Task: estimate the PBEsol result for trigonal ZrW$_2$CrMo$_2$N$_6$ [P312].
Answer: formation energy -0.70 eV/atom

Q: What does HSE06 give for the (100) surface of Ru2Si [C2/m] (4.9 Å film) (remark: doubtful: it includes the strain energy of another functional's geometry)?
A: The surface energy is 2.96 J/m2.

Task: estimate the r2SCAN result for the (101) tetragonal Ti$_4$NbGa$_3$ surface [I4/mcm] (9.0 Å film).
Answer: net magnetic moment 0.41 μB/atom

Task: estimate the HSE06 result for tetragonal Mn$_2$FeCo [I4/mmm].
Answer: theoretical band gap 0.00 eV

Q: What does HISS give for a neutral missing nickel atom in cubic NiAu$_7$ [Fm$\bar{3}$m] (32-atom cell) (remark: doubtful: the average over energy may be far from the value at the Fermi level itself, and can even change the other way)?
A: The density of states within about 0.4 eV of the Fermi level is 0.265 states/eV per atom.

Task: estimate the r2SCAN result for a copper substitutional on silver (next to 2 Ag, 4 Al and 6 Zn) in monoclinic Ag$_3$Zn$_4$Al$_2$ [C2/m] (1 in 12).
Answer: density of states within about 0.4 eV of the Fermi level 0.266 states/eV per atom

Q: What does r2SCAN give for the (100) surface of K2PdTe2 [Immm] (6.0 Å film)?
A: The surface energy is 0.59 J/m2.

Q: What does r2SCAN give for the (110) orthorhombic La$_2$Rh$_2$Ga surface [Cmce] (10.1 Å film)?
A: The mean distance to the nearest neighbour is 2.578 Å, the distance between the film's outermost nuclei is 9.305 Å and the shortest distance between two atoms is 2.467 Å.

Q: What does PBEsol give for a thin (010)-oriented layer of Nb$_3$Pd (about 9 Å thick ({110} on the underlying cubic axes), with Cr for the outermost Nb) (remark: doubtful)?
A: The density of states within about 0.2 eV of the Fermi level is 0.961 states/eV per atom, the spin polarisation near the Fermi level is -11.56 % and the largest spin moment on one atom is 3.090 μB.

Task: estimate the PBEsol result for Er4Co4BC3 [Fmmm].
Answer: density of states within about 0.4 eV of the Fermi level 2.058 states/eV per atom, spin polarisation near the Fermi level -73.67 % and largest spin moment on one atom 2.671 μB

Task: estimate the MS0 result for a zinc substitutional on silver in orthorhombic AgNCO [Cmcm] (12.5% Zn).
Answer: theoretical widest gap near the Fermi level 1.730 eV and theoretical gap between filled and empty levels 0.000 eV
Experiment gives undoped AgNCO (Cmcm) an optical gap of 4.0 eV (optical).

Task: estimate the PBEsol result for the (010) orthorhombic SrCa$_2$In$_2$Ge surface [Cmcm] (5.8 Å film).
Answer: density of states within about 0.2 eV of the Fermi level 0.551 states/eV per atom